Task: estimate the Boltzmann equation in r²SCAN result for tetragonal silicon(IV) sulfide (I-4, no. 82) (temperature: 300).
Answer: directionally averaged lattice thermal conductivity κL at 300 K from the r2SCAN phonon BTE 1.74 W m-1 K-1, smallest principal value of the lattice thermal conductivity tensor at 300 K calculated with the r²SCAN functional 0.89 W m-1 K-1, r2SCAN anisotropy ratio (max/min) of the lattice thermal conductivity κL at 300 K 3.8, r2SCAN average phonon linewidth-to-frequency ratio at 300 K 2.1 % and off-diagonal share of the lattice thermal conductivity at 300 K from r2SCAN Boltzmann transport 21.59 %

Q: What does PBEsol, harmonic give for CrB2 (R-3m)?
A: The lowest Γ-point optical phonon frequency (PBEsol, negative if imaginary) is 279 1/cm, the highest zone-centre vibrational frequency in PBEsol neglecting LO–TO splitting is 1062 1/cm, the PBEsol frequency of the softest cell-doubling mode (negative values denote imaginary modes) is 158 1/cm, the PBEsol frequency of the most unstable phonon mode (negative, or 0 if no mode is unstable) is 0 1/cm, the upper edge of the PBEsol phonon spectrum is 1109 1/cm and the average phonon wavenumber in GGA-PBEsol is 550 1/cm.

Q: What does Boltzmann equation in PET-MAD, on a structure that the potential relaxed and DFT didn't give for rhombohedral As4 Li1 Mg1 Y3 (R3m, no. 160) (temperature: 300)?
A: The isotropic average of the lattice thermal conductivity κl at 300 K from MLP-based BTE calculations is 8.31 W m-1 K-1, the lattice thermal conductivity (LTC) along the highest-LTC direction, MLFF-based BTE, 300 K is 9.18 W m-1 K-1, the lattice contribution to the thermal conductivity at 300 K, minimized over direction (Boltzmann equation, ML interatomic potential) is 6.58 W m-1 K-1, the ratio of maximum to minimum directional lattice thermal conductivity at 300 K from the Boltzmann transport equation with a machine learning interatomic potential is 1.40, the κL,avg (300 K, isotopically pure, BTE, MLIP) is 8.34 W m-1 K-1 and the mean relative phonon linewidth at 300 K (BTE, machine-learning potential) is 0.76 %.

Task: estimate the r²SCAN+rVV10 result for In4Sn (I4/m).
Answer: ρ 7.39 g/cm3, cohesion energy 2.77 eV per atom and electronic DOS g(EF) 0.45 per eV per atom

Q: What does DFT-r2SCAN give for orthorhombic B1 Co1 O3 (Ama2, no. 40) (remark: without scattering by spins)?
A: The κL along a at 300 K (BTE, r2SCAN) is 46.89 W m-1 K-1, the lattice thermal cond. κ_latt ∥ b (T = 300 K, r2SCAN, Boltzmann eq.) is 22.35 W m-1 K-1, the lattice thermal conductivity along the c axis at 300 K (BTE, r2SCAN) is 16.78 W m-1 K-1, the isotropic average of the lattice thermal conductivity tensor at 300 K without isotopic disorder (phonon Boltzmann equation, r2SCAN meta-GGA) is 28.82 W m-1 K-1 and the largest eigenvalue of κ_lat (r2SCAN, phonon BTE, T = 300 K) is 46.89 W m-1 K-1.

Task: estimate the r²SCAN+U result for monoclinic Lu2 Mo1 O6 (P2/c, no. 13) (temperature: 300).
Answer: lattice thermal conductivity along the most conductive direction at 300 K (BTE, r2SCAN+U) 5.12 W m-1 K-1, average κL at 300 K without isotope scattering (r2SCAN+U, phonon BTE) 4.41 W m-1 K-1, four-phonon scattering fraction for heat-carrying modes at 300 K from the Boltzmann transport equation with r2SCAN+U 5.0 %, thermal-conductivity-weighted median phonon mean free path Λ50 at 300 K (Boltzmann transport, r2SCAN with Hubbard U) 44.5 nm, a-axis lattice thermal conductivity κ_lat at 300 K (r2SCAN+U, phonon BTE) 3.88 W m-1 K-1 and b-axis κL at 300 K from the phonon BTE with r2SCAN+U 5.12 W m-1 K-1

Task: estimate the Meep, on r²SCAN+rVV10 with the gap of HSE06 result for tetragonal Al1 Rb1 Te2 (I4/mcm, no. 140).
Answer: WGP ER (λ = 248 nm) 39.5 dB and wire grid polarizer transmission (248 nm) 34 %

Task: estimate the r²SCAN, quasi-harmonic to first order result for rhombohedral B2 O6 Rh1 Y1 (R-3, no. 148).
Answer: r²SCAN orientation-averaged coefficient of linear thermal expansion at 300 K 3.3 10⁻⁶/K, average linear thermal expansion coefficient from 300 to 1000 K calculated with r2SCAN 4.6 10⁻⁶/K, r2SCAN-calculated mean Grüneisen constant at 300 K 0.68 and r2SCAN thermal pressure coefficient at 300 K 1.68 MPa/K

Task: estimate the DFT-PBEsol result for orthorhombic Au1 Cd1 Zn2 (Cmcm, no. 63).
Answer: enthalpy of formation -0.1 eV per atom

Q: What does DFT-r2SCAN give for rhombohedral Al6 Ga5 Ir4 (R3, no. 146)?
A: The net magnetization is 0.0 μB/atom.

Task: estimate the DFT-r2SCAN result for rhombohedral Pt2 Sn5 (R-3m, no. 166).
Answer: theoretical band gap 0.0 eV

Q: What does DFT-HSE06 give for K2HgGeTe4 (I-42m) (temperature: 300)?
A: The maximum directional lattice thermal conductivity κ_lat at T = 300 K (BTE with HSE06 force constants) is 1.04 W m-1 K-1, the isotropic average of κl at 300 K in the absence of isotopic disorder (HSE06 Boltzmann transport calculation) is 0.58 W m-1 K-1, the relative contribution of four-phonon processes to the scattering of heat-carrying modes at 300 K, from the Boltzmann transport equation with HSE06 is 18.2 %, the phonon mean free path at 50% cumulative lattice thermal conductivity at 300 K (BTE, HSE06) is 10.0 nm, the κL along a at 300 K (HSE06, BTE) is 0.35 W m-1 K-1 and the bb component of the lattice thermal conductivity tensor at 300 K (BTE with HSE06 force constants) is 0.35 W m-1 K-1.

Q: What does r²SCAN+U give for the (100) face of orthorhombic Mn1 O4 Rh2 (Pnma, no. 62)?
A: The surface energy σ is 1.4 J/m².

Task: estimate the DFT-r2SCAN result for orthorhombic calcium tin oxide (Cmcm, no. 63).
Answer: G-modulus 78 GPa and Young's modulus E 200 GPa
Measurements on CaSnO3 (Pnma) find a shear modulus of 89.3 GPa (powder, ultrasonic interferometry).

Q: What does DFT-r2SCAN give for Sr4Ta3VO12 (P4/mnc)?
A: The volume is 13 Å^3/atom.

Q: What does phonons alone in r²SCAN, at 300 K give for hexagonal B4 Hf1 Nb1 (P6/mmm, no. 191)?
A: The r2SCAN electron mean free path at 300 K is 14.7 nm.